Compound	Space group	Case	Functional	Remark	Result	observed
ordered NaSe₀.₅S₀.₅	P6₃mc	-	GLLB-SC	doubtful	directional harmonic mean hole mass ⟨1/m_h*⟩⁻¹ 1.056 mₑ	-
Zr₂Nb₂Ta₄SiGe₃	I4mm	-0.8% axial strain in the [001] direction	PET-OMAD-S (machine-learned potential)	-	V/N 17 Å3/atom	-
MoRh₄	I4/mmm	-	r²SCAN	-	V/N 14 Å3/atom	-
Eu₃Sn₂Se₂Te₃	C2/m	-	MACE-MPA-0 (machine-learned potential)	-	min. optical phonon freq. at Γ (imag. as negative) 44.54 1/cm	-
YCuZnIn₂	I4mm	-	r²SCAN	-	ΔE_f -0.4 eV/atom	-
SrO	P63/mmc	-	N12	doubtful	bulk modulus B 76 GPa	SrO (Fm-3m): bulk modulus 91 GPa
Nb₄Au	Fmmm	-1.2% axial strain in the [001] direction	PET-OMAD-S (machine-learned potential)	-	V/N 17 Å3/atom	-
ordered Sn₀.₅Ge₀.₅O₂	I4̄m2	-	GW (G0W0@PBE)	-	theoretical band gap 3.4 eV	-
Hg2Zn6SeSTe6	Cm	-	PBEsol	-	V/N 28 Å3/atom	-
Pd2Rh2Cu	Cmcm	-	PBEsol	-	D(E) averaged from about 0.2 eV below to about 0.2 eV above E_F 1.557 states/eV per atom; polycrystalline shear modulus in the Voigt-Reuss-Hill approximation 88.82 GPa; VRH Young's modulus 235.9 GPa; Poisson's ratio (Hill) 0.328; longitudinal acoustic velocity (polycrystalline average) 5.411 km s⁻¹; S-wave velocity of the polycrystalline material 2.739 km s⁻¹	-
Au2HgGeS4	I-42m	-	r²SCAN	-	ΔE_f -0.1 eV/atom	-
ordered GeS₀.₅Te₀.₅	R3m	+1.5% equibiaxial strain in (0001)	optB88-vdW	without LO-TO splitting	ω_max(Γ) 210 1/cm	-
MoW3Te8	Imm2	-2% biaxial strain in the (010) plane	r²SCAN+rVV10	-	distance from tungsten to the furthest atom in its first coordination sphere 2.715 Å; perpendicular strain ε_⊥ along the (010) normal 1.062 %	-
Pb₃SSe₂	P3̄m1	-0.75% equibiaxial strain in (0001)	r²SCAN	-	min. optical phonon freq. at Γ (imag. as negative) 31.52 1/cm	-
W₆Cu₇	R3̄m	+3% axial strain in the [11̄00] direction	PBEsol	-	V/N 13 Å3/atom	-
La₃CdO	Pm3̄m	in the unit cell of La₃ZnO	HSE06	-	theoretical band gap 0.0 eV	-
ScPt₂Co	P4/mmm	-	LDA	-	ΔE_f -0.8 eV/atom	-
Cs2TlBr3	Immm	-	PBEsol	-	θ_D from the mean sound velocity 109.9 K	-
Ba₂BiNbO₆	P1̄	-	TASK	-	theoretical band gap 2.8 eV	Ba2BiNbO6 (double perovskite, R-3): band gap 2.8 eV (film, 300 K, UV-vis-NIR absorption)
Hg₂Tl₄SeO	P2/m	-	PBEsol	-	density ρ 10.03 g/cm3; mean nearest-neighbour distance 2.801 Å; length of lattice vector a 7.063 Å; b 3.957 Å; c-axis lattice parameter 8.093 Å; β (conventional cell) 105.9 degrees	-
Fr₂KScCl₆	Fm3̄m	-	r²SCAN	-	ΔE_f -2.4 eV/atom	-
Ti₄Ru	R3̄m	-	PBEsol	without LO-TO splitting	ω_max(Γ) 265 1/cm	-
Ag₂CdSiSeTe₃	Aem2	Cm chemical order, 42% hetero-pairs	PET-OMAD-S (machine-learned potential)	-	V/N 29 Å3/atom	-
V₅Te₄	I4/m	-	PBEsol	-	V/N 20 Å3/atom	-
CuAu-ordered GaP₀.₅As₀.₅	-	under biaxial strain of +2% in the (001) plane, other dimensions fixed	PBEsol	-	E(ε) − E(0) 8.483 meV/atom; average in-plane stress (σ_xx + σ_yy)/2 (tensile > 0) 3.219 GPa	-
CoAl2Si2	C2/m	-	TM	doubtful: it includes the strain energy of another functional's geometry	ΔE_f -0.3 eV/atom	-
Ta₃W₃Mo₂	Immm	-1.2% axial strain in the [001] direction	r²SCAN	-	length of lattice vector a 3.214 Å; b 4.577 Å; c-axis lattice parameter 17.88 Å; density ρ 16.24 g/cm3; mean nearest-neighbour distance 2.720 Å; minimum distance from Ta to its nearest neighbors 2.758 Å	-
GaAl₄As₂Sb₃	I4̄m2	under biaxial strain of -1.5% in the (001) plane, other dimensions fixed	r²SCAN	-	theoretical smallest direct gap 1.244 eV	-
HfPt2Se5Te	P3m1	-	r²SCAN+rVV10	-	min. optical phonon freq. at Γ (imag. as negative) 20.28 1/cm	-
Ti₂TaSn	P4₂/mmc	+2% equibiaxial strain in (001)	r²SCAN	-	perpendicular strain ε_⊥ along the (001) normal -1.363 %	-
Li₄Sr₄Bi₃Sb	I4mm	+1.5% axial strain in the [100] direction	PBEsol	-	directional harmonic mean hole mass ⟨1/m_h*⟩⁻¹ 0.182 mₑ; E(ε) − E(0) 1.133 meV/atom; uniaxial stress (+ tensile, − compressive) 0.845 GPa	-
HfCo₂Sn	P4/mmm	-	PBEsol	-	D(E) averaged from about 0.4 eV below to about 0.4 eV above E_F 0.811 states/eV per atom; spin polarization ratio near the Fermi energy -7.24 %; largest on-site spin moment 0.535 Bohr magnetons; MAE per atom (> 0 for easy axis) 0.059 meV/atom; uniaxial magnetocrystalline anisotropy constant K_u (positive for easy axis) 0.637 MJ/m³; local orbital moment on the most magnetic species 0.039 Bohr magnetons	-